Computed values

Al1 Ca2 Lu1 O18 Sn5 Sr3 (space group #11) by DFT-HSE06 -> energy of formation -2.4 eV/atom
Ti2PoO6 (space group C2) by DFT-HSE06 -> energy of formation -2.4 eV/atom
MnCN2 (space group R-3m), temperature: 300 by Boltzmann equation in PET-OMat, on a structure that the potential relaxed and DFT didn't (remark: without scattering by spins) -> mean lattice thermal conductivity at 300 K by the Boltzmann equation in a learned potential 7.96 W/(m K), lattice thermal conductivity in its best direction at 300 K by the Boltzmann equation in a learned potential 8.37 W/(m K), lattice thermal conductivity in its worst direction at 300 K by the Boltzmann equation in a learned potential 7.76 W/(m K), ratio of the best direction's lattice thermal conductivity to the worst's at 300 K by the Boltzmann equation in a learned potential 1.08, mean lattice thermal conductivity with one isotope of each element at 300 K by the Boltzmann equation in a learned potential 7.97 W/(m K), lattice thermal conductivity along a at 300 K by the Boltzmann equation in a learned potential 7.76 W/(m K)
Ge1 Ir3 (space group #140) by DFT-r2SCAN -> net moment 0.0 μB/atom
Al1 P1 (space group #136) by DFT-r2SCAN -> energy of formation -0.7 eV/atom; vs experiment: Al1 P1 (F-43m): formation enthalpy = -166.5 kJ/mol (single crystal, 298 K)
As7 Cd4 Ce1 Li1 Mg1 Sr3 (space group #160) by DFT-PBEsol -> energy of formation -0.8 eV/atom
ordered Sr0.25Ca0.75Cl2 (space group #221) by DFT-r2SCAN -> shear modulus 14 GPa, Young's modulus 37 GPa
Ga4 Mg2 Zn1(301) (space group #139) by DFT-r2SCAN -> surface energy 0.8 J/m2
Cu (space group Fm-3m) by DFT-r2SCAN -> energy of formation 0.0 eV/atom
Li2Ba3Fe4As6 (space group Fmmm) by DFT-r2SCAN -> shear modulus 29 GPa, Young's modulus 73 GPa
Cu1 O3 Ta1 (space group #12) by r2SCAN+U -> volume 15 Å³/atom
Be3 Te4 Zn1(110) (space group #31) by DFT-r2SCAN -> surface energy 0.4 J/m2
PdF2 (space group Pa-3), temperature: 300, mass of: Pd, mass: 54.9 by Boltzmann equation in r2SCAN, with Pd's mass set to 54.9 (remark: without scattering by spins) -> lattice thermal conductivity along b at 300 K by the Boltzmann equation in r2SCAN, with one element's mass changed 10.61 W/(m K), lattice thermal conductivity along c at 300 K by the Boltzmann equation in r2SCAN, with one element's mass changed 10.61 W/(m K)
Mg2Ti8N11 (space group P-1) by DFT-r2SCAN -> bulk modulus 244 GPa
Ge1 Hg2 Te4 (space group #19) by G0W0 with spin-orbit coupling -> calculated band gap 0.6 eV; vs experiment: Ge1 Hg2 Te4 (I-4): band gap = 0.4 eV (polycrystal, Goldsmid-Sharp estimate from the measured Seebeck maximum)
Se2 Ti1 (space group #166) by r2SCAN+D4 -> energy of formation -1.3 eV/atom
ordered Si2P2Se0.5S0.5 (space group #8) by DFT-r2SCAN -> net moment 0.0 μB/atom
Ag2 Mg1 Si1 Te4 (space group #121), temperature: 300 by derived from AMSET without the carriers' screening of phonons (r2SCAN's bands fitted to HSE06's, with spin-orbit coupling), and from the phonons' Boltzmann equation (r2SCAN+rVV10) -> peak figure of merit with electrons at 600 K for the lattice scaled from 300 K 0.71
K1 Nb3 O12 Se2 (space group #155) by r2SCANh -> electronic permittivity 3.68, lowest optical vibration at Γ 80 cm⁻¹, highest vibration at Γ, with the longitudinal shift 941 cm⁻¹
Rb2HgZn2GeTe6 (space group P21), (100) surface by r2SCAN+rVV10 -> surface energy 0.1 J/m2
Fe1 Mo1 O3 (space group #161) by r2SCAN+U -> volume 11 Å³/atom
Zr2S3Cl (space group R-3m), start: PBEsol by G0W0@PBEsol -> quasiparticle weight Z at the Fermi level by G0W0 from PBEsol 0.63, narrowing of the bands at the Fermi level by G0W0 from PBEsol -1 %, occupied bandwidth by G0W0 from PBEsol 0.81 eV
Bi1 La1 Mg1 O1 (space group #129) by DFT-HSE06 -> calculated least direct gap 1.24 eV, density 6.84 g/cm³, energy above competing phases 145 meV/atom
Al17 N17 Sc3 (space group #156) by DFT-r2SCAN -> width of the hyperbolic range of photon energy 0.16 eV, chroma C* 5, lightness L* 46, redness a* -4, yellowness b* -3, least plasma energy over polarisations 0.00 eV